tetragonal Sc<sub>2</sub>AlN<sub>3</sub>(001) slab in I4/mmm, 19.6 Å film / LDA (remark: doubtful: the gap is so narrow that the bands may be crossed or inverted) / calculated smallest valence-to-conduction band gap at the same k-point: 0.064 eV
VNbO4 in P-421m, (100) surface, 4.7 Å film / RPBE / net magnetization: 0.33 μ_B/atom
Cd2AsCl in P3m1 / PBE / lowest zone-centre optic mode frequency (negative when imaginary): 28.78 cm^-1
beta-gold monoselenide, neutral Se on the Au site (4-fold site), 36-atom cell / PBE+D3(BJ) / electronic DOS in a window of about ±0.4 eV centered on the Fermi energy: 0.227 states/eV per atom
hexagonal indium monotelluride in P-6m2, 2D sheet, 1 layer / PBE+D3(BJ) / ΔH<sub>f</sub>: -0.19 eV/atom
monoclinic HZO(010) slab in P2<sub>1</sub>/m, 7.1 Å film / PBE0@PBE / calculated VBM–CBM gap: 6.13 eV
tetragonal SrCdSi<sub>3</sub>(100) slab in I4mm, 4.6 Å film / revPBE+D3(BJ) / calculated VBM–CBM gap: 0.00 eV
rhombohedral Al<sub>3</sub>Ni<sub>2</sub>(10-11) slab in R-3m, 9.5 Å film / PBE / work function φ: 4.30 eV
KBa2AsBr2 in Amm2, Lu substituting for Ba, 1 in 8 / PW91 (remark: doubtful: it includes the strain energy of another functional's geometry) / substitution energy: 1.65 eV
trigonal NaCuCl<sub>2</sub>(11-20) slab in P3m1, 6.1 Å film / r2SCAN+D3(BJ) / electron affinity χ: 2.20 eV
trigonal In<sub>2</sub>PSb in P3m1, neutral P on the In site (next to 1 P and 3 Sb), 36-atom cell / PBE (remark: doubtful) / total spin moment per cell: 0.249 Bohr magnetons / max. atomic spin moment m<sub>s</sub>: 0.033 Bohr magnetons
sinoite (disilicon dinitride oxide) / PBEsol / cell volume per atom: 12.0 Å3/atom [experiment: volume 11.82 Å³/atom (diffraction)]
tetragonal hafnium germanate in I4<sub>1</sub>/a, substitutional Al on the Ge site, 1 in 4 / PBE / lattice parameter along the a axis: 4.894 Å / cell length c: 10.55 Å / mean dopant–neighbour distance over the 4 closest atoms: 1.813 Å / relative change in volume per atom: -0.224 %
orthorhombic Li<sub>2</sub>CdSiO<sub>4</sub> in Pmn2<sub>1</sub> / MACE-MPA-0 (machine-learned potential) / B<sub>0</sub>: 79 GPa
TiGeSi in F222, (110) surface, 6.4 Å film / PBE / ⟨d<sub>NN</sub>⟩: 2.474 Å / vertical distance between the film's topmost and bottommost nuclei: 6.006 Å / shortest nearest-neighbor distance: 2.424 Å
monoclinic In<sub>6</sub>Se<sub>5</sub>S in Cm / PBE+D3(BJ) / cell volume per atom: 28.5 Å3/atom
Sc2GaAlO6 in R3, neutral Al vacancy, 40-atom cell / revTPSS / total spin moment per cell: 3 Bohr magnetons / max. atomic spin moment m<sub>s</sub>: 0.378 Bohr magnetons
orthorhombic Si<sub>3</sub>C(110) slab in Imm2, 12.9 Å film / r²SCAN / surface energy per unit area: 1.56 J/m^2
monoclinic Na<sub>2</sub>LiCo<sub>3</sub>O<sub>6</sub> in C2/m / PBE (remark: doubtful) / low-frequency dielectric constant: 19.6
tetragonal Ta<sub>5</sub>As<sub>4</sub> in I4/m, neutral Ta-site vacancy (12-fold site), 27-atom cell, As-rich / PBEsol / energy of formation: 2.19 eV
cinnabar-type cadmium telluride(10-10) slab, 9.3 Å film / PBE / calculated smallest valence-to-conduction band gap at the same k-point: 0.648 eV [experiment: bulk CdTe (cubic, F-43m): band gap 1.45 eV]
trigonal NbSiC<sub>2</sub> in P3m1, substitutional N on the C site (site 1 of 6), 5.56% N / PBEsol / electronic DOS in a window of about ±0.4 eV centered on the Fermi energy: 0.198 states/eV per atom
C40 molybdenum disilicide(0001) slab, 11.0 Å film / rev-vdW-DF2 (remark: doubtful: it includes the strain energy of another functional's geometry) / surface energy per unit area: 2.32 J/m^2
triclinic Cd<sub>2</sub>MgZn<sub>3</sub>O<sub>6</sub> in P1 / MACE-MPA-0 (machine-learned potential) / isotropic shear modulus μ (Hill approximation): 30.48 GPa / polycrystalline Young's modulus (Hill): 83.38 GPa / largest normal-mode wavenumber at the simulation cell's Brillouin-zone center: 511.4 cm^-1 / energy of mixing ΔE<sub>mix</sub> (reference states: CdZn<sub>2</sub>O<sub>3</sub> and CdMg<sub>2</sub>O<sub>3</sub>, both in space group R3): -2.330 meV atom⁻¹ / Voigt-Reuss-Hill Poisson ratio ν<sub>VRH</sub>: 0.368 / polycrystalline longitudinal elastic wave velocity v<sub>l</sub>: 5.178 km s⁻¹